Simulation summary

- MgZn3Se3Te in P3m1, -0.5% biaxial strain in the (11-20) plane: HSE06 (remark: without LO-TO splitting) highest Γ-point phonon frequency 306 cm^-1
- cubic boron arsenide, -0.8% uniaxial strain along [110]: GFN1-xTB (tight binding) volume per atom 13.0 Å³ per atom [lab value: unstrained BAs (F-43m): volume 13.63 Å³/atom (diffraction)]
- La2NiSb2Zn in P-6m2: PET-OMat-S (machine-learned potential) (remark: without LO-TO splitting) highest Γ-point phonon frequency 225 cm^-1
- AlN2Sc in P4/nmm, at 4.5 GPa: LDA (remark: doubtful: the gap is so narrow that the bands may be crossed or inverted) calculated bandgap energy 0.11 eV
- VNbGe4 in C2/m: PBEsol compression modulus 151 GPa
- PtSe2Te2Zr in P3m1, +0.75% uniaxial strain along [11-20]: r²SCAN+D3(BJ) average DOS within approximately ±0.2 eV of the Fermi level 0.171 states/eV per atom, strain energy 0.441 meV atom⁻¹, applied uniaxial stress (σ > 0 for tension) 0.757 GPa
- cubic potassium tantalate, started as Pm-3m: HSE06 calculated minimum direct band gap 4.188 eV [lab value: smallest direct gap 4.15 eV (295 K, spectroscopic ellipsometry)]
- B4InPSb4 in I-4: PBEsol hole effective mass m_h* harmonically averaged over directions 0.236 m_e, VRH shear modulus G 68.51 GPa, VRH Young's modulus 165.5 GPa, C11 171.8 GPa, C12 51.70 GPa